{"compound": "LiIrAl₂ intermetallic", "space_group": "Fm3̄m", "system": "on the lattice of LiIrGa2", "method": "PBEsol", "bulk modulus B0 [GPa]": 137}
{"compound": "tantalum niobium molybdenum carbide (TaNb₂MoC₃)", "space_group": "R3m", "method": "MACE-MPA-0 (machine-learned potential)", "bulk modulus B0 [GPa]": 281}
{"compound": "Ge₂Ta₂O₇", "space_group": "Fd3̄m", "method": "MACE-MPA-0 (machine-learned potential)", "bulk modulus B0 [GPa]": 147}
{"compound": "zinc selenide (ZnSe)", "method": "revPBE+D3(BJ)", "bulk modulus B0 [GPa]": 66, "measured": "bulk modulus = 59.5 GPa"}
{"compound": "ordered InSe₀.₈₇₅S₀.₁₂₅", "space_group": "Pm", "method": "PET-OMAD-S+D3(BJ) (machine-learned potential)", "bulk modulus B0 [GPa]": 36}
{"compound": "strontium titanium iodide (SrTiI₂)", "space_group": "P3̄m1", "method": "SevenNet-l3i5 (machine-learned potential)", "bulk modulus B0 [GPa]": 26}
{"compound": "HfSiC₂", "space_group": "Cm", "method": "PET-MAD-S 1.6 (machine-learned potential)", "bulk modulus B0 [GPa]": 164}
{"compound": "RhCu3", "space_group": "R-3m", "method": "PET-OMat-S (machine-learned potential)", "bulk modulus B0 [GPa]": 164}
{"compound": "In₂NSb", "space_group": "P3m1", "method": "PBE", "bulk modulus B0 [GPa]": 51}
{"compound": "C", "space_group": "Fd-3m", "method": "AM05", "bulk modulus B0 [GPa]": 436, "measured": "bulk modulus = 443 GPa (diamond)"}
{"compound": "sodium niobium oxide (Na₂Nb₄O₁₁)", "space_group": "C2/m", "method": "PBEsol", "bulk modulus B0 [GPa]": 57}
{"compound": "In₂GaP₂As", "space_group": "I4̄m2", "method": "r2SCAN", "bulk modulus B0 [GPa]": 70}